1. CoLaC2 in Cc: r²SCAN mean La on-site force constant 144 N/m, mean Co on-site force constant 193 N/m, mean C on-site force constant 336 N/m
2. Rb2KInF6 in I4/m, electrons: HSE06 + SOC Seebeck coefficient at 300 K and a carrier concentration of 1e+18 cm⁻³ -417 μV/K, Seebeck coefficient at 300 K and a carrier concentration of 1e+19 cm⁻³ -226 μV/K, Seebeck coefficient at 300 K and a carrier concentration of 1e+20 cm⁻³ -75 μV/K
3. SnAgLaTe3 in P21/m, holes: r2SCAN + SOC (remark: The undoped crystal's own electrons and holes change the coefficient by 10 μV/K or more up to 10¹⁸ per cm³ at 900 K, and the second set's often at heavier doping and lower temperature too. Those values hang on the gap, and on giving electrons and holes the same relaxation time. r2SCAN usually makes a gap too narrow. HSE06 gives these bands a gap of 1.10 eV) Seebeck coefficient at 900 K and a carrier concentration of 1e+18 cm⁻³ 506 μV/K, Seebeck coefficient at 900 K and a carrier concentration of 1e+19 cm⁻³ 364 μV/K, Seebeck coefficient at 900 K and a carrier concentration of 1e+20 cm⁻³ 187 μV/K, Seebeck coefficient at 900 K and a carrier concentration of 1e+21 cm⁻³ 77 μV/K
4. AuPtTeO6 in C2/c: HSE06 ε_∞ 6.20, refractive index 2.49, birefringence 0.279, below-gap reflectance 0.182, electronic dipole polarizability 17.4 Å³ per formula unit
5. SrGe3S4 in Pm, at 600 kelvin: r²SCAN median group speed of heat-carrying modes in the direction of poorest heat conduction 1.5 km/s, median τ_ph (heat carriers, lowest-κ direction) 3.7 ps
6. SrAl2O7B2 in R-3c: HSE06 ε_∞ 2.31, refractive index 1.52, birefringence 0.069, below-gap reflectance 0.043, electronic dipole polarizability 12.1 Å³ per formula unit
7. Ca4OCl6 in P63mc: r²SCAN mean Ca on-site force constant 88 N/m, mean O on-site force constant 150 N/m, mean Cl on-site force constant 58 N/m
8. Sr3InP3 in Pnma: r2SCAN and r2SCAN+rVV10 highest LO frequency of the IR-active modes 317 cm^-1
9. CaHfO3 (calcium hafnate) in P4mm: r²SCAN n (E ⊥ c) 1.981, refractive index n_c (E ∥ c) 1.948
10. Sc8Te3 in C2/m: r²SCAN DOS(E_F) (with SOC) 0.69 per eV per atom
11. Co2Nb4N in Fd-3m: r²SCAN Nb phonon band center 188 cm^-1, Co phonon band center 175 cm^-1, N phonon band center 521 cm^-1
12. TiCr2MnO6 in R3: r2SCAN+U and HSE06 ε_∞ 5.29, ε_ionic 9.70, refractive index 2.30, birefringence 0.042, below-gap reflectance 0.155, electronic dipole polarizability 14.4 Å³ per formula unit
13. Nd3NbO7 in Pnma: r²SCAN high-frequency edge of the phonon DOS 845 cm^-1, DOS-weighted average phonon frequency ω_av 314 cm^-1, Debye temperature from the mean phonon frequency 601 K, largest phonon DOS gap 29 cm^-1, zero-point energy 58.3 meV/atom, specific heat capacity at constant volume c_V (T = 298 K) 0.347 kJ/(kg K)
14. InMg2CuS4 in I-42m, electrons: HSE06 + SOC Seebeck coefficient at 900 K and a carrier concentration of 1e+18 cm⁻³ -457 μV/K, Seebeck coefficient at 900 K and a carrier concentration of 1e+19 cm⁻³ -263 μV/K, Seebeck coefficient at 900 K and a carrier concentration of 1e+20 cm⁻³ -104 μV/K
15. InO(OH) (indium oxyhydroxide) in Pmn21: r²SCAN In phonon band center 169 cm^-1, O phonon band center 435 cm^-1, H phonon band center 1620 cm^-1
16. cubic SrF2 in Fm-3m: r²SCAN rate of change of band-gap energy with temperature at 300 K -2.05 meV/K, band gap ZPR -738 meV, vibrational correction to the energy gap at 300 K including zero-point motion -1100 meV, ΔE_g (0 K → 300 K) -362 meV, mean optical dielectric constant 2.20 [experiment: electronic permittivity = 2.07 (on a single crystal)]